Formula, Space group, Case, Method, Remark, Result, experimental value
WC-type molybdenum mononitride, "P-6m2, hexagonal", "(11-20) facet, 8.6-Å-thick slab", PW91, doubtful: it includes the strain energy of another functional's geometry, surface energy σ 1.8 J/m², -
spinel Se4Y2Zn, -, -, PBE, -, Hill-averaged shear modulus GH 23.36 GPa; Young's modulus (Voigt–Reuss–Hill average) 61.42 GPa; C11 80.11 GPa; C12 42.82 GPa; C44 27.16 GPa; Poisson's ratio (Hill) 0.315, -
ordered Sn0.75Ge0.25S0.25Se1.75, "Pm, monoclinic", "two-dimensional (2D) nanosheet, 1 monolayer", PBE0@PBE, -, computed energy band gap 1.8 eV, -
TaSiC2, R3m, -, LDA, doubtful: it includes the strain energy of another functional's geometry, enthalpy of formation 0.1 eV per atom, -
RuRh5, C2/m, "(100) surface, 11.3 Å film", PBE, -, density of states N(E) averaged over approximately EF ± 0.2 eV 1.252 states/eV per atom, -
Cd2MgO6Zn3, "Cm, monoclinic", -, PBE, -, enthalpy of formation -1.5 eV per atom, -
Si4VW, "Cmmm, orthorhombic", "(010) facet, 11.7-Å-thick slab", r2SCAN+rVV10, doubtful: it includes the strain energy of another functional's geometry, surface energy σ 2.7 J/m², -
rutile hafnium dioxide, "P42/mnm, tetragonal", "(001) facet, 11.2-Å-thick slab", HSE06@PBE, -, computed energy band gap 5.1 eV, "bulk HfO2 (monoclinic, P21/c): band gap 6.0 eV (approximate)"
alpha-tin(II) selenide, -, "two-dimensional (2D) nanosheet, 3 layers thick", r2SCAN+rVV10, -, E_vac − E_CBM 3.6 eV, "SnSe (orthorhombic (GeS-type, Pnma)): electron affinity 4.03 eV ((100) face, photoemission plus optical absorption)"
Pt5TlSi, P4/mmm, under +2.25% of biaxial strain in the (001) plane (on the ordered crystal's own axes), PBEsol, doubtful, density of states N(E) averaged over approximately EF ± 0.4 eV 0.463 states/eV per atom, -
CoNi2Pd, "C2/m, monoclinic", "(010) facet, 5.2-Å-thick slab", MACE-MPA-0 (machine-learned potential), -, surface energy σ 2.0 J/m², -
Re7B3, P63mc, "neutral Re interstitial, 40-atom cell, B-rich", r2SCAN, doubtful: it includes the strain energy of another functional's geometry, defect formation energy 8.5 eV, -